First-principles data

[WC] hcp Zr: V/N = 22.5 Å³ per atom [observed: volume 23.28 Å³/atom (diffraction)]
[GGA-PBEsol] PbSc2ZrO6 [#14]: V/N = 14.6 Å³ per atom
[EAM (force field)] L12-ordered Cu3Ag, +1% biaxial strain in the (001) plane: V/N = 13.3 Å³ per atom
[PET-MAD-S 1.6 (machine-learned potential)] 2H-CuAlO2 [P63/mmc], -1.2% biaxial strain in the (0001) plane: V/N = 9.7 Å³ per atom [observed: unstrained CuAlO2 (P63/mmc): volume 9.99 Å³/atom (diffraction)]
[GGA-PBE] Cu3BiP2Cl2 [#42], at 3 GPa: V/N = 19.8 Å³ per atom
[GGA-PBE] Sc2MnFeO6 [R3]: V/N = 10.9 Å³ per atom
[WC] KBiF6 [#132], at 4 GPa: V/N = 15.7 Å³ per atom [observed: KBiF6 (P-4c2) at ambient pressure: volume 17.33 Å³/atom (diffraction)]
[GGA-PBE] WMoCo6 [#187], +1.6% biaxial strain in the (11-20) plane: V/N = 11.8 Å³ per atom